formula & symmetry & system & functional & calculated VBM–CBM gap [eV] & measured \\
\hline
orthorhombic Ga1 H1 S1 & Amm2 & - & r2SCAN+D3(BJ) & 2.12 & - \\
Sn3Se3S2Te & Cm & on the lattice of W3Se3S2Te & rev-vdW-DF2 & 0.00 & - \\
cubic perovskite AgTaO$_3$ & - & constrained to the KTaO$_3$ lattice & DFT-LDA & 1.58 & - \\
alpha-SnSe & - & - & r2SCAN+rVV10 & 0.89 & band gap 0.8 eV (orthorhombic layered (GeS type), single crystal, 300 K, optical reflectance) \\
orthorhombic In1 Na1 O1 & Pmmm & at 2.5 gigapascals & r²SCAN & 0.00 & - \\
monoclinic In2 Ni3 Pd2 & C2/m & - & HSE & 0.00 & - \\
C26H18N4Ni & Cmc21 & at 4.5 GPa & DFT-LDA & 0.98 & - \\
monoclinic Al1 Ga1 N4 Sc2 & Pm & - & GGA-PBEsol & 2.63 & - \\